First-principles data

| Formula | Symmetry | Case | experiment | Functional | Average volume per atom [Å³/atom] |
|---|---|---|---|---|---|
| V4SnC2Se | P-6m2 | - | - | SevenNet-0 (machine-learned potential) | 12.8 |
| Bi4Se3Te3 | R3m | +2.4% uniaxial strain along [11-20] | - | HSE06+D3 | 31.8 |
| SmSnO | No. 129 | - | - | SCAN+rVV10 | 21.5 |
| V3Cr3Ge2 | Pmm2 | - | - | DFT-r2SCAN | 12.4 |
| YRuIn₅ | No. 123 | - | - | TM | 22.3 |
| SrRhAg₂F₈ | No. 119 | under an applied pressure of 4 GPa | - | DFT-PBEsol | 12.9 |
| Cs₂AuH₅ | No. 107 | - | - | DFT-PBEsol | 22.2 |
| Mn2Fe3AlS8 | R-3m | - | - | r2SCAN+rVV10 | 18.1 |
| BaSrScTiO₆ | No. 216 | - | - | SevenNet-0 (machine-learned potential) | 13.5 |
| ordered Cd₀.₇₅Hg₀.₂₅Te | No. 42 | ε_[110] = +0.75%, uniaxial | - | Stillinger-Weber (force field) | 34.0 |
| La2Pd4GaAl3 | P-4m2 | -1.2% uniaxial strain along [001] | - | DFT-HSE06 | 19.7 |
| Ta₂NbRu₃ | No. 123 | under an applied pressure of 5 GPa | - | DFT-PBEsol | 15.3 |
| RhCu2Al4 | Cmmm | - | - | DFT-HSE06 | 14.4 |
| Ag₂SiTe₃ | No. 44 | ε_[100] = -1.5%, uniaxial | - | PET-MAD-S 1.6 (machine-learned potential) | 30.4 |
| Hf₂C₃ | No. 63 | - | - | PET-OMat-S (machine-learned potential) | 11.8 |
| carbon dioxide phase I | - | - | volume = 14.82 Å³/atom (150 K, diffraction) | r2SCAN+D4 | 13.4 |
| AlGa₄NAs₄ | No. 160 | - | - | GFN1-xTB (tight binding) | 21.3 |
| Ga₇AlP₄As₄ | No. 160 | - | - | DFT-r2SCAN | 21.5 |
| Y2CuZn4Ga3 | P-4m2 | -1% biaxial strain in the (100) plane | - | DFT-r2SCAN | 17.3 |
| AgIn₃Sb₂Se₂ | No. 115 | - | - | DFT-r2SCAN | 31.6 |
| TlTeS | No. 14 | - | - | DFT-PBEsol | 27.7 |
| SrCuSn | No. 194 | - | - | DFT-PBEsol | 26.3 |
| SrMg₂Hg₆ | No. 71 | +3.6% biaxial strain parallel to (001) | - | DFT-r2SCAN | 26.0 |
| C₅FeO₅ | No. 15 | under an applied pressure of 1 GPa | C5FeO5 (C2/c) at ambient pressure: volume = 16.01 Å³/atom (diffraction) | PET-OMat-S+D3(BJ) (machine-learned potential) | 14.3 |